DFT results

crystal & space group & case & experiment & method & result \\
\hline
ordered Hf$_{0.5}$Ti$_{0.5}$Ge$_{2}$ & Amm2, no. 38 & -2.4% biaxial strain in the (001) plane & - & DFT-PBEsol & density of states N(E) averaged over approximately E$_{F}$ ± 0.2 eV 0.323 states/eV per atom; E(ε) − E(0) 15.74 meV atom⁻¹; mean in-plane stress σ$_{∥}$ (positive = tensile) -6.676 GPa \\
Ga$_{2}$Si$_{4}$O$_{11}$ & P-1, no. 2 & - & - & HSE06+D3(BJ) & bulk modulus 66 GPa \\
MoNi2 & Fd-3m & - & - & r2SCAN+rVV10 & heat of formation 0.01 eV/atom \\
HfPdSi & Pnma & - & volume = 16.05 Å³/atom (diffraction) & DFT-PBEsol & volume 15.7 Å3/atom \\
WPtNi & I4mm & - & - & DFT-PBEsol & Debye temperature Θ$_{D}$ from the average sound velocity 369.4 K \\
Cu$_{3}$Co intermetallic & R-3m, no. 166 & - & - & DFT-HSE06 & calculated energy band gap 0.00 eV \\
platinum germanide (PtGe$_{2}$) & Fm-3m, no. 225 & on the lattice of PtSn2 & - & WC & density of states N(E) averaged over approximately E$_{F}$ ± 0.2 eV 0.546 states/eV per atom \\
barium cobalt platinum phosphide (BaCoPtP$_{2}$) & I-4m2, no. 119 & on the lattice of BaCoNiP2 & - & SevenNet-l3i5 (machine-learned potential) & lowest optical phonon frequency at Γ (imaginary shown as negative) 59.62 1/cm \\
barium calcium silicide (BaCa$_{2}$Si$_{6}$) & R-3, no. 148 & - & - & DFT-PBEsol & bulk modulus 62 GPa \\
lithium niobate-type MgTiO$_{3}$ & - & -0.5% uniaxial strain along [0001] & - & DFT-r2SCAN & mean ε$_{trans}$ 0.110 % \\
lithium tantalum bismuth oxide (Li$_{2}$TaBiO$_{6}$) & R3, no. 146 & +1.5% biaxial strain in the (0001) plane, other dimensions held & - & DFT-r2SCAN & static k value 32.7 \\
Cu2AuIn & P4/mmm & - & - & DFT-r2SCAN & volume 15.3 Å3/atom \\